Calculated properties

TiNbO4 (Pmma, no. 51), under uniaxial strain of -0.75% in the [010] direction; SCAN (remark: doubtful: the average over energy may be far from the value at the Fermi level itself, and can even change the other way); density of states within about 0.4 eV of the Fermi level 0.597 states/eV per atom
Al3B3N5P (P3m1); r2SCAN+rVV10; density of states within about 0.4 eV of the Fermi level 0.059 states/eV per atom
EuSn3 (P4/mmm, no. 123); LDA; density of states within about 0.4 eV of the Fermi level 0.437 states/eV per atom; largest spin moment on one atom 7.025 μB
Nb3MoCo8 (P-4m2, no. 115), under 12 GPa; LDA (remark: doubtful: a missing or small moment may come from starting with too little spin, or none); density of states within about 0.4 eV of the Fermi level 1.570 states/eV per atom
FeSb (P63/mmc), spins alternating (0001) planes; PBE; density of states within about 0.4 eV of the Fermi level 1.359 states/eV per atom; largest spin moment on one atom 0.000 μB; energy relative to the ferromagnetic start 142.3 meV per Fe atom
Pb4Bi2O9 (P-3m1, no. 164), cell parameters taken from Pb4Nb2O9; PBE; density of states within about 0.4 eV of the Fermi level 0.108 states/eV per atom
TaWSe4 (P-3m1), -0.8% uniaxial strain along [1-100]; LDA; density of states within about 0.4 eV of the Fermi level 0.341 states/eV per atom
Co3Te4 (Fd-3m), +1% biaxial strain in the (001) plane; PBEsol; density of states within about 0.4 eV of the Fermi level 0.717 states/eV per atom; spin polarisation near the Fermi level -10.74 %; largest spin moment on one atom 0.350 μB
TiWO4 (Pc); PBEsol; density of states within about 0.4 eV of the Fermi level 0.492 states/eV per atom
CoPdNi2Si8 (Cm, no. 8), ε_biax = +0.8% in the (001) plane; r2SCAN; density of states within about 0.4 eV of the Fermi level 0.188 states/eV per atom; energy relative to the unstrained cell 0.956 meV/atom; mean in-plane stress, positive in tension 1.587 GPa
brunogeierite (Fe2GeO4); PBEsol; density of states within about 0.4 eV of the Fermi level 0.461 states/eV per atom; spin polarisation near the Fermi level -98.94 %; largest spin moment on one atom 3.560 μB; vs experiment: ordered moment = 3 μB (for Fe, give or take 0.1, in a non-coplanar order with six propagation vectors, by neutron diffraction, on a single crystal)
HfNbGe2O8 (I-4, no. 82); LDA (remark: doubtful); density of states within about 0.4 eV of the Fermi level 0.229 states/eV per atom